Simulation summary

With r²SCAN, we obtain for tetragonal ScRh2IrB (scandium rhodium iridium boride) in P4/mmm an unscreened Drude plasma energy of 3.73 eV, an unscreened plasma energy (minimum over polarisation directions) of 3.64 eV, an energy of the lowest plasmon mode of 14.41 eV, a fraction of incident sunlight absorbed by an opaque specimen of 48 %, a daylight transmittance of a 10 nm film of 16 % and a spectral extent of optical hyperbolicity of 0.00 eV.

With r²SCAN, we obtain for triclinic LaAg2CuF8 (lanthanum silver copper fluoride) in P-1 an elastic stiffness constant C11 of 103 GPa, an elastic stiffness constant C12 of 53.5 GPa, an elastic stiffness constant C13 of 56.3 GPa, an elastic stiffness constant C22 of 92.2 GPa, an elastic stiffness constant C23 of 59.5 GPa and an elastic stiffness constant C33 of 89.5 GPa.

With r²SCAN, we obtain for rhombohedral Sc4Rh2Ir intermetallic in R-3m a spectral extent of optical hyperbolicity of 0.00 eV and a mean interband ε″ (800–2500 nm) of 34.

With r2SCAN shifted to the HSE06 gap, we obtain for monoclinic KHg3F7 (potassium mercury fluoride) in C2/m a refractive index in the long-wavelength limit of 1.68, an electronic contribution to the dielectric constant of 2.81, a refractive index at 589 nm of 1.71, a long-wavelength birefringence of 0.050, a birefringence Δn at 589 nm of 0.058 and a ν_d of 28.

With r²SCAN, we obtain for Y4AlGe8 in Pmm2 a Ge 4p PDOS per atom integrated over occupied states of 2.7 and an occupied Ge 4p band center relative to the Fermi level of -3.08 eV.

With r²SCAN, we obtain for hexagonal MgZr3C2 (magnesium zirconium carbide) in P63/mmc (remark: metallic, and in good metals electrons carry most of the heat) a Pugh's ductility index (B/G) of 2.59, a longitudinal sound velocity of 5.78 km/s, a shear wave velocity of 2.92 km/s, an average sound velocity of 3.27 km/s, a Debye temperature of 377 K and a lower limit of lattice thermal conductivity of 0.97 W/m·K.

With r²SCAN, we obtain for chalcopyrite magnesium germanium diphosphide an electron eff. mass (ab plane) of 0.45 m0 and an electron mass parallel to the c-axis of 0.40 m0.

Calculations on CdI2-type manganese diiodide with r2SCAN+U+rVV10 yield a principal EFG component V_zz at the Mn site of -0.057 ×10²¹ V/m², a η of the EFG at Mn of 0.00, a magnitude of C_Q(Mn) of 0.458 MHz, a highest Mn NQR frequency of 0.137 MHz, a principal EFG component V_zz at the I site of -4.23 ×10²¹ V/m² and a η of the EFG at I of 0.00.

Calculations on monoclinic La2VN2 (lanthanum vanadium nitride) in C2/m with r²SCAN yield a La 5d projected DOS at the Fermi level (states/eV per La atom) of 0.63, a La 4f projected DOS at the Fermi level (states/eV per La atom) of 0.12, a V 3d projected DOS at the Fermi level (states/eV per V atom) of 0.89 and a N 2p projected DOS at the Fermi level (states/eV per N atom) of 0.083.

Calculations on tetragonal La4Ir intermetallic in I41/amd with r²SCAN yield an avg. Bader charge (La) of 0.58 e and an avg. Bader charge (Ir) of -2.31 e.

Calculations on rhombohedral Ag2Nb4O11 (silver niobium oxide) in R-3c with HSE06 yield a calculated bandgap of 3.6 eV. When Ag2Nb4O11 (R3c) is measured, the band gap is 3.1 eV.

With r2SCAN+rVV10, we obtain for monoclinic PrKGeSe4 in P21 a Pugh's ductility index (B/G) of 1.72, a longitudinal sound velocity of 3.05 km/s, a shear wave velocity of 1.74 km/s, an average sound velocity of 1.94 km/s, a Debye temperature of 187 K and a lower limit of lattice thermal conductivity of 0.38 W/m·K.

Calculations on monoclinic PdCu3Zn6 intermetallic in P21/m with r²SCAN yield a shortest Cu–Zn distance of 2.51 Å, a NN Zn–Zn separation of 2.58 Å and a shortest Pd–Zn distance of 2.61 Å.

With r2SCAN+rVV10, we obtain for orthorhombic MnAuInTe3 (manganese gold indium telluride) in Cmcm a magnitude of C_Q(In) of 306 MHz and a highest In NQR frequency of 50.9 MHz.

With r²SCAN, we obtain for monoclinic CrTi6S12 (chromium titanium sulfide) in C2/m a mean Bader basin volume V_Bader of Cr of 10.2 Å3, a mean Bader basin volume V_Bader of Ti of 8.9 Å3 and a mean Bader basin volume V_Bader of S of 24.1 Å3.

With r²SCAN, we obtain for orthorhombic Ca3MgPt3 intermetallic in Cmcm a mean Bader basin volume V_Bader of Ca of 14.3 Å3, a mean Bader basin volume V_Bader of Mg of 8.1 Å3 and a mean Bader basin volume V_Bader of Pt of 35.3 Å3.

With r²SCAN, we obtain for monoclinic La2ZnSn intermetallic in P21/m a net spin moment of 0.0 Bohr magnetons per atom.

Calculations on Ba4Pt9In13 in P-6m2 with r²SCAN yield an avg. Bader charge (Ba) of 1.30 e, an avg. Bader charge (Pt) of -1.29 e and an avg. Bader charge (In) of 0.50 e.

Calculations on orthorhombic ScGeSi in Cmcm with r²SCAN yield a R(450 nm) of 54 %, a R(550 nm) of 53 %, a R(633 nm) of 57 % and a R(650 nm) of 58 %.

Calculations on hexagonal NbV2 intermetallic in P63/mmc with r²SCAN yield a Nb 4d PDOS per atom integrated over occupied states of 4.3, an occupied Nb 4d band center relative to the Fermi level of -1.54 eV, a V 3d PDOS per atom integrated over occupied states of 4.0 and an occupied V 3d band center relative to the Fermi level of -1.29 eV.

With r²SCAN, we obtain for rhombohedral MnSc3Se6 (manganese scandium selenide) in R-3 a net spin moment of 0.4 Bohr magnetons per atom.

With r²SCAN, we obtain for tetragonal Zn2CuPtMg2Sc2 in P-4m2 a R(450 nm) of 36 %, a R(550 nm) of 42 %, a R(633 nm) of 58 % and a R(650 nm) of 62 %.

With r2SCAN+U+rVV10, we obtain for Cs3HgMn2Br9 in R3m an energy offset ΔE to the next same-spin valence band of 0.09 eV.

Calculations on orthorhombic Y3IrSn intermetallic in Cmcm with r²SCAN yield a density of states at the Fermi energy including spin-orbit interaction of 0.75 per eV per atom.